Q: What does r²SCAN+U give for chromium monoxide [P2/c]?
A: The ΔE_f is -1.85 eV/atom.

Task: estimate the r2SCAN meta-GGA result for NaIn2Sb [P212121].
Answer: ΔE_f -0.31 eV/atom

Q: What does r²SCAN+D3 give for lithium orthovanadate [I-42m]?
A: The ΔE_f is -2.56 eV/atom.

Task: estimate the r2SCAN meta-GGA result for SrPa2O6 [Immm].
Answer: ΔE_f -3.83 eV/atom

Task: estimate the r2SCAN meta-GGA result for BaBeSi2O6 [P21].
Answer: ΔE_f -3.13 eV/atom

Task: estimate the DFT (PBE) result for Mn2IrPt [Fm-3m].
Answer: ΔE_f -0.19 eV/atom

Task: estimate the DFT (PBE) result for Li2MgTl [F-43m].
Answer: ΔE_f -0.21 eV/atom

Q: What does r²SCAN+U give for MnOsF7 [P3m1]?
A: The ΔE_f is -2.27 eV/atom.

Task: estimate the DFT (PBE) result for Ga2(HPO3)3·H2O [P1].
Answer: ΔE_f -1.54 eV/atom

Task: estimate the DFT (PBE) result for Mg2PtSn [F-43m].
Answer: ΔE_f -0.36 eV/atom

Q: What does DFT (PBE) give for CdVO3 [Pnma]?
A: The ΔE_f is -1.87 eV/atom.

Q: What does r2SCAN meta-GGA give for K2HfZr3O9 [P21/m]?
A: The ΔE_f is -3.32 eV/atom.

Q: What does r2SCAN meta-GGA give for CeCr2B6 [Immm]?
A: The ΔE_f is -0.58 eV/atom.

Q: What does r2SCAN meta-GGA give for CaNiBN [P4/nmm]?
A: The ΔE_f is -0.98 eV/atom.

Experimentally, Li2Se (Fm-3m) has a formation enthalpy of -425.8 kJ/mol, or -1.471 eV/atom (electrochemistry and calorimetry).
Q: What does r2SCAN meta-GGA give for Li2Se [F-43m]?
A: The ΔE_f is -1.21 eV/atom.

Q: What does r²SCAN+U give for NiCoFe4O8 [R3m]?
A: The ΔE_f is -1.59 eV/atom.

Q: What does r²SCAN+rVV10 give for K2FeAuI6 [P21/c]?
A: The ΔE_f is -0.75 eV/atom.

Task: estimate the r2SCAN meta-GGA result for Sr2AgBi [Fm-3m].
Answer: ΔE_f -0.73 eV/atom

Q: What does r²SCAN+U give for Ni3Fe3O8 [Imm2]?
A: The ΔE_f is -1.42 eV/atom.

Task: estimate the r²SCAN+rVV10 result for Li2GeVO5 [P4/nmm].
Answer: ΔE_f -2.35 eV/atom

Task: estimate the r²SCAN+rVV10 result for CaLa2PtO6 [P21/c].
Answer: ΔE_f -2.83 eV/atom

Task: estimate the r2SCAN meta-GGA result for ScMn2Co3 [R3m].
Answer: ΔE_f -0.21 eV/atom

Q: What does r²SCAN+D4 give for (H3O)SiH3F2 [P1]?
A: The ΔE_f is -1.07 eV/atom.

Q: What does r2SCAN meta-GGA give for YRh3In2 [P-3m1]?
A: The ΔE_f is -0.71 eV/atom.